First-principles data

formula & symmetry & case & lab value & theory & remark & result \\
\hline
PbAl2ZrO6 & R32 & at 4.5 GPa & - & PET-OMat-S (machine-learned potential) & - & average volume per atom 10.5 Å³ per atom \\
InGa2N3 & I-4m2 & -2% biaxial strain in the (001) plane & - & PBE+D3 & - & calculated E$_{gap}$ 0.77 eV \\
Ga$_{2}$CuInO$_{4}$ & P$\bar{6}$m2 & - & - & PBEsol & - & G$_{H}$ 67.66 GPa; Young's modulus E in the Hill approximation 177.0 GPa; single-crystal elastic constant C11 251.5 GPa; single-crystal elastic constant C12 87.98 GPa; single-crystal elastic constant C13 77.58 GPa; single-crystal elastic constant C33 427.1 GPa \\
GaAlN2 & P3m1 & - & - & PBE & without LO-TO splitting & highest optical phonon frequency at Γ 685 1/cm \\
TiGeC$_{2}$ & P6$_{3}$mc & - & - & PET-OMat-S (machine-learned potential) & - & single-crystal elastic constant C44 43.31 GPa; ν (Hill average) 0.308; polycrystalline longitudinal elastic wave velocity v$_{l}$ 7.306 km s⁻¹; speed of sound (shear waves, polycrystal) 3.848 km s⁻¹; Debye temperature Θ$_{D}$ from the average sound velocity 546.5 K \\
NiPtGe$_{2}$ & Pmc2$_{1}$ & [001] axis strained by +2%, remaining dimensions unchanged & - & PBEsol & - & density of states N(E) averaged over approximately E$_{F}$ ± 0.2 eV 0.314 states/eV per atom \\
Ge2Si & I4/mmm & - & - & WC & doubtful: it includes the strain energy of another functional's geometry & structural energy difference relative to the P3m1 form 347.8 meV per atom \\
Al$_{2}$Ga$_{2}$N$_{3}$P & Cm & - & - & MACE-MPA-0 (machine-learned potential) & - & G$_{H}$ 63.69 GPa; Young's modulus E in the Hill approximation 162.5 GPa \\
VMnP$_{2}$Br$_{2}$ & Pm & - & - & SevenNet-0 (machine-learned potential) & - & ΔH$_{f}$ -0.33 eV/atom \\
Al$_{3}$GaIn$_{2}$P$_{6}$ & Cm & cell parameters taken from In$_{2}$GaAl$_{3}$As$_{6}$ & - & PBE & - & average distance from each atom to its closest neighbor 2.504 Å; mean P-site bond distance (CN = 4) 2.549 Å \\
NbPO5 & C2/c & - & - & r²SCAN & - & average electron effective mass 0.90 m_0 \\
SnPbO$_{2}$ & P4/nmm & +1.6% equibiaxial strain in (001) & - & HSE06@PBE & - & calculated E$_{gap}$ 1.48 eV \\
Ba3WO6 & R-3 & +0.8% biaxial strain in the (0001) plane & - & r²SCAN & - & average volume per atom 18.6 Å³ per atom \\
Ag$_{2}$NaPS$_{4}$ & P$\bar{4}$2c & - & - & PBE & doubtful: it includes the strain energy of another functional's geometry & ΔH$_{f}$ -0.35 eV/atom \\
Cd2ZnS2Se & P3m1 & +0.75% biaxial strain in the (0001) plane & - & PBE & - & average electron effective mass 0.11 m_0 \\
Cs4SnS4 & P-43m & +1.2% biaxial strain in the (001) plane & - & HSE06@PBE & - & calculated minimum vertical band gap 3.432 eV \\
silver(I) carbonate & C2/m & at 2.5 GPa & Ag2CO3 (P21/m) at ambient pressure: volume 12.57 Å³/atom (diffraction) & PBE & - & average volume per atom 13.0 Å³ per atom \\
Ag$_{2}$I$_{3}$ & R$\bar{3}$c & at 4.5 GPa & - & LDA & doubtful: it relaxed to a cell whose proportions differ from the given one's by over 8% & average volume per atom 26.8 Å³ per atom \\
ordered PdTe$_{0.5}$Se$_{0.5}$S & - & isolated sheet, in-plane ε$_{xx}$ = ε$_{yy}$ = +2% & - & PBE0@PBE & - & calculated E$_{gap}$ 2.31 eV \\
yttrium monosulfide & Fm$\bar{3}$m & cell parameters taken from LaS & - & r²SCAN+rVV10 & - & density of states N(E) averaged over approximately E$_{F}$ ± 0.2 eV 0.550 states/eV per atom; mean Fermi velocity ⟨v$_{F}$⟩ 7.527 10⁵ m/s \\
SnTiS$_{4}$ & - & isolated sheet & - & SCAN & - & calculated E$_{gap}$ 0.33 eV \\
frohbergite (iron ditelluride) & - & - & - & PET-OMat-S (machine-learned potential) & without LO-TO splitting & highest optical phonon frequency at Γ 257 1/cm \\
ordered CdIn$_{1.5}$Al$_{0.5}$O$_{4}$ & R$\bar{3}$m & - & - & HSE06@PBE & - & calculated minimum vertical band gap 2.656 eV \\
CuC5N3H4S & P21 & at 4 GPa & - & rVV10 & - & calculated E$_{gap}$ 1.11 eV \\